Calculated properties

According to r2SCAN+rVV10, Cu2 Ge2 Te3 [P2_1, no. 4] has a volume per atom of 26 Å^3/atom.
According to DFT (r2SCAN), lithium niobate-type magnesium titanium trioxide has a formation energy of -3.2 eV/atom. As measured, MgTiO3 (R-3) has a formation enthalpy of -1570 kJ/mol (298 K, Kubaschewski's thermochemical tables).
At the DFT (r2SCAN) level, C1 Cr3 Fe1 Ni1 Si1 [F-43m, no. 216] shows a calculated E_g of 0.0 eV.
According to r2SCAN+U, Ca1 O6 Ti2 Y1 [Pc, no. 7] has a volume per atom of 11 Å^3/atom.
According to r2SCAN+rVV10, Ga1 Ni1 Te2 [I-42d, no. 122] has a volume per atom of 26 Å^3/atom.
At the r2SCAN+U level, Co1 Fe2 Mg1 Mo2 O8 [C2/m, no. 12] shows a volume per atom of 11 Å^3/atom.
According to DFT (r2SCAN), Ag1 Nb1 O5 Ti1 [P2_1/c, no. 14] has a volume per atom of 14 Å^3/atom.
At the DFT (r2SCAN) level, Co1 Ir1 [P4/mmm, no. 123] shows a crystal density of 16.51 g/cm3, a cohesion energy of 5.86 eV/atom and a density of states at the Fermi energy of 0.964 per eV per atom.
At the DFT (r2SCAN) level, Fe6 Ta5 W2 [R-3m, no. 166] shows a formation energy of 0.0 eV/atom.
At the DFT (r2SCAN) level, K2 Po4 Rb2 Zr1 [C2/c, no. 15] shows a net spin moment of 0.0 μB/atom.
At the DFT (r2SCAN) level, the (11-26) face of TeO3 (tellurium(VI) oxide) [R-3c, no. 167] shows a γ_surf of 1.3 J/m².
At the r2SCAN+rVV10 level, Au4 F1 P2 Y1 [P2_1/m, no. 11] shows a volume per atom of 18 Å^3/atom.